Within DFT (r2SCAN), Sr₂TiRuO₆ (space group I4/m) is found to have a DOS near EF (about ±0.2 eV) of 0.567 states/eV per atom. TiPtSi (space group F-43m) was studied in DFT (PBEsol), where its E_f equals -0.96 eV atom⁻¹. Ba₃ZrTi₂O₉ (space group P4mm) was studied in DFT (PBEsol), where its E_f equals -3.26 eV atom⁻¹. TiSn₂O₆ (space group C2) was studied in MACE-MPA-0 (machine-learned potential), where its mean atomic volume equals 13.2 Å³ per atom. Zn₄SSe₂Te (space group Pmm2) was studied in DFT (PBE), where its theoretical energy band gap equals 1.16 eV. Within DFT (PBE), Sc3AlO6 (space group Cm) is found to have an electron effective mass of 1.62 m0. HfSnS₂Se₂ (space group Pm) (pressure: 4 GPa) was studied in PBE+D3(BJ), where its lattice parameter a equals 5.601 angstrom, its b equals 3.641 angstrom, its unit-cell edge length c equals 6.392 angstrom, its density ρ equals 6.617 g/cm3, its mean distance to the closest neighbouring atom equals 2.567 angstrom and its shortest Se–neighbor distance in the first coordination shell equals 2.656 angstrom. Within GFN1-xTB (tight binding), PbSiGe₆ (space group Amm2) (under uniaxial strain of -0.8% in the [010] direction) is found to have a strain energy Es of 0.426 meV per atom and a σ_uniaxial (tensile > 0) of -0.606 GPa. Within hybrid DFT (HSE06), a 2D sheet of CuBr (using the CuI cell parameters) is found to have a valence band maximum below the vacuum level of 6.37 eV. Within optB88-vdW, Ti₂PtPdSi₄ (space group Pm) (remark: doubtful: it includes the strain energy of another functional's geometry) is found to have an E_f of -0.42 eV atom⁻¹. Within DFT-LDA, ordered Zn₀.₅Cd₀.₅O (space group P4/mmm) (remark: doubtful) is found to have a DOS near EF (about ±0.2 eV) of 0.041 states/eV per atom. Within GFN1-xTB (tight binding), ordered Ge₀.₁₂₅Si₀.₈₇₅ (space group R3m) (-2.25% (0001) biaxial strain, out-of-plane dimension fixed) is found to have a theoretical minimum direct energy gap of 1.007 eV. PtS₂ (space group P3̄m1) ((0001)-plane biaxial strain: +2%) was studied in rVV10, where its strain energy Es equals 9.341 meV per atom and its mean in-plane normal stress in the tension-positive convention equals 3.921 GPa. gamma-TiAl was studied in DFT (PBEsol), where its min. optical phonon freq. at Γ (imag. as negative) equals 272.4 cm⁻¹. BaHfTi₂O₇ (space group Imma) (pressure: 12 GPa) was studied in DFT (r2SCAN), where its longest center-to-vertex distance in the Ti coordination polyhedron equals 2.002 angstrom and its volume strain εV equals -5.794 %. LaIn2 (space group Imma) was studied in DFT (r2SCAN), where its mean atomic volume equals 28.5 Å³ per atom. SiO₂ (space group C2/c) (under uniaxial strain of -2.25% in the [100] direction) was studied in PET-OMAD-S+D3(BJ) (machine-learned potential), where its mean atomic volume equals 13.8 Å³ per atom. When unstrained SiO2 (P3221) is measured, the volume is 12.56 Å³/atom (diffraction). TaMoB₄ (space group P6̄m2) was studied in DFT (PBE), where its mean atomic volume equals 9.5 Å³ per atom. NaAgO (space group F4̄3m) (+2% (001) biaxial strain, out-of-plane dimension fixed) was studied in PET-MAD-S 1.6 (machine-learned potential), where its min. optical phonon freq. at Γ (imag. as negative) equals 91.13 cm⁻¹. HfNbC₂ (space group P4/mmm) was studied in MACE-MPA-0 (machine-learned potential), where its K0 equals 301 GPa. Ca₃NiTaO₇ (space group I4mm) was studied in PBE+U, where its E_f equals -2.86 eV atom⁻¹. Within MACE-MPA-0 (machine-learned potential), B1 CdTe is found to have a Voigt–Reuss–Hill shear modulus of 18.98 GPa, a Hill Young's modulus EH of 49.82 GPa, a C11 of 75.07 GPa, a C12 of 28.78 GPa, a C44 of 16.63 GPa and a Voigt-Reuss-Hill Poisson ratio ν_VRH of 0.312. In the lab, CdTe (F-43m) shows a shear modulus of 13.9 GPa (polycrystal) and a Young's modulus of 38.1 GPa (literature aggregate value). In the lab, CdTe (zincblende, F-43m) shows a Poisson's ratio of 0.41. NaLaSn2O6 (space group Fm-3m) was studied in DFT (PBE) (remark: without LO-TO splitting), where its top zone-centre optical mode equals 813 cm⁻¹. Within GFN1-xTB (tight binding), W₂MoReS₈ (space group P6̄m2) (remark: doubtful: it relaxed to a cell whose proportions differ from the given one's by over 8%) is found to have a DOS near EF (about ±0.4 eV) of 0.222 states/eV per atom. Within MACE-MPA-0 (machine-learned potential), fcc Ir is found to have a mean atomic volume of 14.3 Å³ per atom. Experimentally, it has a volume of 14.15 Å³/atom (diffraction). Within DFT (PBEsol), YAlO₃ (space group R3) is found to have a mean atomic volume of 11.4 Å³ per atom. In the lab, YAlO3 (P63/mmc) shows a volume of 12.34 Å³/atom (diffraction). Within DFT (PBEsol), Co₂AgPd (space group P6̄m2) is found to have a net magnetic moment μ of 0.98 μB per atom. Within rev-vdW-DF2, TiMo3Se3Te5 (space group P3m1) (+3% biaxial strain in the (0001) plane) is found to have a lattice parameter a of 3.592 angstrom, a unit-cell edge length c of 26.64 angstrom, a density ρ of 6.753 g/cm3, a mean distance to the closest neighbouring atom of 2.669 angstrom, a shortest Mo–neighbor distance in the first coordination shell of 2.592 angstrom and a longest center-to-vertex distance in the Mo coordination polyhedron of 2.760 angstrom. Pb₄SnS₃Te₂ (space group I4mm) was studied in SevenNet-l3i5 (machine-learned potential) (remark: without LO-TO splitting), where its top zone-centre optical mode equals 226 cm⁻¹. CdHg₂Se₃ (space group Cm) was studied in DFT (PBEsol), where its E_f equals -0.34 eV atom⁻¹. CrNbN2 (space group R-3m) (at 20 GPa) was studied in SevenNet-l3i5 (machine-learned potential), where its mean atomic volume equals 9.1 Å³ per atom. Fe2Ni3 (space group R-3m) was studied in DFT (PBE) (remark: doubtful: it includes the strain energy of another functional's geometry), where its E_f equals 0.03 eV atom⁻¹.